Simulation summary

We ran HSE06@PBE on an ultrathin sheet of ordered GaTe0.5Se0.5 (No. 160) (1-layer-thick film) and found that its calculated smallest direct gap is 1.996 eV. In the lab, GaTe0.5Se0.5 (alloy, monoclinic, C2/m) shows a band gap of 1.8 eV (nanostructure, photoluminescence).
When a sheet of InGaSSe (R3m) (3 layers) is calculated with PBE0@PBE, the calculated smallest direct gap is 2.193 eV.
When the (0 0 1) facet of rock salt CsCl (No. 225) (13.8 Å thick film) is calculated with HSE06@PBE, the calculated smallest direct gap is 5.967 eV. In experiments on bulk CsCl (Pm-3m), the band gap is 8.3 eV.
When the (1 0 0) facet of RbCuTe (No. 129) (9.4 Å thick film) is calculated with HSEsol, the calculated smallest direct gap is 1.489 eV.
We ran rev-vdW-DF2 on an ultrathin sheet of GeBrI (No. 156) (3-layer stack) and found that its calculated smallest direct gap is 1.782 eV.
We ran HSE06@PBE on a sheet of PbGeS3 (P21/c) (1 layer) and found that its calculated smallest direct gap is 3.107 eV. As measured, bulk PbGeS3 (monoclinic, P21/c) has a band gap of 2.4 eV.
When monoclinic HfO2 (No. 14) is calculated with DFT-PBE, the calculated smallest direct gap is 4.172 eV. In the lab, it shows a smallest direct gap of 5.61 eV (monoclinic, powder, 300 K, diffuse reflectance).
We ran DFT-PBEsol on a sheet of HfPtS4 (P2/m) (2 layers) and found that its calculated smallest direct gap is 1.113 eV.
We ran HSE06@PBE on an ultrathin sheet of α-Hg2MoO4 (No. 15) (1-layer-thick film) and found that its calculated smallest direct gap is 3.910 eV.
When the (1 0 0) facet of β-NaFeO2-type ZnGeN2 (8.3 Å thick film) is calculated with DFT-PBE, the calculated smallest direct gap is 1.162 eV. Experiment gives bulk ZnGeN2 (orthorhombic, Pna21) a band gap of 3.3 eV.
When the (1 0 0) facet of monoclinic Ga2O3 (11.9 Å thick film) is calculated with vdW-DF2, the calculated smallest direct gap is 2.132 eV. Measurements on bulk Ga2O3 (β, C2/m) find a smallest direct gap of 4.9 eV (ARPES).
We ran HSE06@PBE on 3R-MoSSe (R3m) and found that its calculated smallest direct gap is 2.167 eV.
When an ultrathin sheet of InSbSe3 (No. 160) (1-layer-thick film) is calculated with HSE06@PBE, the calculated smallest direct gap is 1.721 eV. Measurements on bulk InSbSe3 (Pnma) find a band gap of 0.92 eV (optical measurement).
When the (1 1 0) facet of Ba2PtH6 (No. 64) (8.2 Å thick film) is calculated with DFT-PBEsol, the calculated smallest direct gap is 2.052 eV.
We ran HSE06@PBE on an ultrathin sheet of Bi2Sb2SeTe5 (No. 12) (2-layer stack) and found that its calculated smallest direct gap is 0.782 eV.
When the (11-20) surface of Ga3AlAs4 (P3m1) (4.0 Å film) is calculated with HSE06@PBE, the calculated smallest direct gap is 2.579 eV. As measured, Ga0.75Al0.25As (alloy, F-43m) has a band gap of 1.81 eV (film, 300 K, direct, reflectivity).
We ran r2SCAN+D3(BJ) on the (0 1 0) facet of AlNbO4 (No. 60) (11.3 Å thick film) and found that its calculated smallest direct gap is 3.261 eV.
We ran HSEsol on the (100) surface of Ga2Al3P2As3 (Imm2) (7.9 Å film) and found that its calculated smallest direct gap is 2.215 eV.
We ran PBE0@PBE on the (10-10) surface of alpha-NaS (P-62m) (17.6 Å film) and found that its calculated smallest direct gap is 3.019 eV.
We ran PBE0@PBE on the (1 0 0) facet of B3Sb2As (No. 44) (7.2 Å thick film) and found that its calculated smallest direct gap is 1.886 eV.
When the (1 0 0) facet of ordered PbS0.5Se0.5 (No. 31) (8.6 Å thick film) is calculated with HSEsol, the calculated smallest direct gap is 1.648 eV. Experimentally, bulk PbS0.5Se0.5 (alloy, Fm-3m) has a band gap of 0.33 eV (300 K).
We ran HSE06+D3(BJ) on ordered Sn0.5Si0.5O2 (No. 31) and found that its calculated smallest direct gap is 3.493 eV.
We ran DFT (LDA) on a sheet of BN (P-6m2) (3 layers) and found that its calculated smallest direct gap is 4.431 eV. Experiment gives BN (hexagonal (layered), P63/mmc) a smallest direct gap of 6.42 eV (film, 300 K, photocurrent excitation spectroscopy).
We ran PBE+D3(BJ) on an ultrathin sheet of ordered In0.5Ga0.5Se (No. 160) (1-layer-thick film) and found that its calculated smallest direct gap is 1.640 eV.